Formula & Space group & Theory & Volume per atom [Å^3/atom] & experiment \\
\hline
RbKPb$_2$O$_3$ & R32, rhombohedral & DFT-r2SCAN & 24 & - \\
BaPdS$_2$ & Cmcm, orthorhombic & r2SCAN+rVV10 & 25 & - \\
Li$_3$Ge$_4$Br$_{11}$ & C2/m, monoclinic & r2SCAN+D4 & 28 & - \\
YPt2Al2 & I4/mmm & DFT-PBEsol & 18 & - \\
cubic perovskite cesium strontium trifluoride & - & DFT-r2SCAN & 22 & - \\
HgBi & R$\bar{3}$m, rhombohedral & r2SCAN+rVV10 & 27 & - \\
Ga$_3$SbSe$_2$Br$_2$ & Imm2, orthorhombic & HSE06+D3 & 28 & - \\
wurtzite gallium monoarsenide & P6$_3$mc, hexagonal & r2SCAN+rVV10 & 22 & GaAs (F-43m): volume = 22.59 Å³/atom (diffraction) \\
TiNb$_3$O$_6$ & R$\bar{3}$, rhombohedral & r2SCAN+U & 13 & - \\
TbBiNb2O8 & C2 & DFT-r2SCAN & 13 & - \\
Rb$_3$Lu$_2$(AsO$_4$)$_3$ & C2/c, monoclinic & DFT-r2SCAN & 17 & - \\
bismuth thioiodide (BiSI) & P3m1, trigonal & r2SCAN+D4 & 33 & BiSI (Pnma): volume = 29.62 Å³/atom (diffraction) \\
LaAl$_3$C$_3$ & P6$_3$/mmc, hexagonal & DFT-r2SCAN & 13 & - \\
β-gallium sesquiselenide & - & r2SCAN+rVV10 & 25 & volume = 24.56 Å³/atom (diffraction) \\
α2-trititanium aluminide & - & DFT-r2SCAN & 17 & volume = 16.72 Å³/atom (300 K, diffraction) \\
tetragonal yttrium sulfofluoride & - & optB86b-vdW & 16 & YSF (P63/mmc): volume = 19.75 Å³/atom (diffraction) \\